1. Fe3Al (Fm-3m), +2.4% biaxial strain in the (111) plane: PBEsol (remark: without LO-TO splitting) top zone-centre optical mode 371 cm^-1
2. CrB-type NiB: BEEF-vdW (remark: without LO-TO splitting) top zone-centre optical mode 794 cm^-1
3. Sn2GeSi7 (Imm2): r2SCAN (remark: without LO-TO splitting) top zone-centre optical mode 475 cm^-1
4. Mg2Hg2Se3Te (R3m), -2% biaxial strain in the (11-20) plane: r2SCAN (remark: without LO-TO splitting) top zone-centre optical mode 319 cm^-1
5. InGa5P6 (Pmm2): PBEsol (remark: without LO-TO splitting) top zone-centre optical mode 380 cm^-1
6. PbZn3Se4 (P-43m): r2SCAN (remark: without LO-TO splitting) top zone-centre optical mode 184 cm^-1
7. B7N4As3 (I-4m2): GFN1-xTB (tight binding) (remark: without LO-TO splitting) top zone-centre optical mode 978 cm^-1
8. AgCu (P4/mmm): AM05 (remark: without LO-TO splitting) top zone-centre optical mode 210 cm^-1
9. HfZr2S3Se3 (P3m1): HSE06+D3(BJ) (remark: without LO-TO splitting) top zone-centre optical mode 348 cm^-1
10. NbCuSn (P63/mmc): PET-OMAD-S (machine-learned potential) (remark: without LO-TO splitting) top zone-centre optical mode 216 cm^-1
11. Rb3K3TeS2Se3 (R3): PBEsol (remark: without LO-TO splitting) top zone-centre optical mode 357 cm^-1
12. BaTiIrIn (F-43m): r2SCAN (remark: without LO-TO splitting) top zone-centre optical mode 167 cm^-1
13. TiSnS4 (P3m1): PET-OMat-S+D3(BJ) (machine-learned potential) (remark: without LO-TO splitting) top zone-centre optical mode 375 cm^-1
14. YTaN2O (Pmc21): HSE06 (remark: without LO-TO splitting) top zone-centre optical mode 950 cm^-1
15. AuPd2Zn (P4/mmm): HISS (remark: doubtful: it relaxed to a cell whose proportions differ from the given one's by over 8%; without LO-TO splitting) top zone-centre optical mode 208 cm^-1
16. Cs2GeF6 (Fm-3m): PBEsol (remark: without LO-TO splitting) top zone-centre optical mode 593 cm^-1 [lab value: highest zone-centre phonon = 614 cm⁻¹ (powder, Raman)]
17. Sc3Sb (Pm-3n): r2SCAN (remark: without LO-TO splitting) top zone-centre optical mode 311 cm^-1
18. CeAgGe (P63mc): PBEsol (remark: without LO-TO splitting) top zone-centre optical mode 197 cm^-1
19. BiSI (P2_1/m), on the lattice of BiSBr: MACE-MPA-0+D3(BJ) (machine-learned potential) (remark: without LO-TO splitting) top zone-centre optical mode 266 cm^-1 [lab value: BiSI (orthorhombic paraelectric, Pnma): highest zone-centre phonon = 285 cm⁻¹ (film, Raman)]
20. BaCdPt2Ga (I-4m2): HSE06 (remark: without LO-TO splitting) top zone-centre optical mode 159 cm^-1
21. Hf3SnO8 (P-43m): PET-OMAD-S (machine-learned potential) (remark: without LO-TO splitting) top zone-centre optical mode 710 cm^-1
22. Ru2CuAl3 (Cmmm), at 2.5 GPa: PBEsol (remark: without LO-TO splitting) top zone-centre optical mode 400 cm^-1
23. CdHg3Te4 (Amm2): PET-OMat-S (machine-learned potential) (remark: without LO-TO splitting) top zone-centre optical mode 131 cm^-1
24. Ti3Ru2CoAl3 (P-62m): PBEsol (remark: without LO-TO splitting) top zone-centre optical mode 358 cm^-1
25. GaTaO4 (Cmmm): PET-OMat-S (machine-learned potential) (remark: without LO-TO splitting) top zone-centre optical mode 794 cm^-1
26. AuCu5 (P-62m): HSE06 (remark: without LO-TO splitting) top zone-centre optical mode 207 cm^-1
27. alpha-CO, at 0.5 GPa: HSE06+D3 (remark: without LO-TO splitting) top zone-centre optical mode 2237 cm^-1 [lab value: CO (P213) at ambient pressure: highest zone-centre phonon = 2139 cm⁻¹ (Raman scattering)]
28. CdZn2Te3 (P3m1): PBEsol (remark: without LO-TO splitting) top zone-centre optical mode 186 cm^-1
29. C54 TiGe2: HSE06 (remark: without LO-TO splitting) top zone-centre optical mode 323 cm^-1
30. SrGa2H6 (R3m), on the lattice of RaGa2H6: r²SCAN+D3(BJ) (remark: without LO-TO splitting) top zone-centre optical mode 1827 cm^-1
31. Ga7P2As2Sb3 (I-4m2): r2SCAN (remark: without LO-TO splitting) top zone-centre optical mode 342 cm^-1
32. Ge3N2O3 (Cmcm): MACE-MPA-0 (machine-learned potential) (remark: without LO-TO splitting) top zone-centre optical mode 741 cm^-1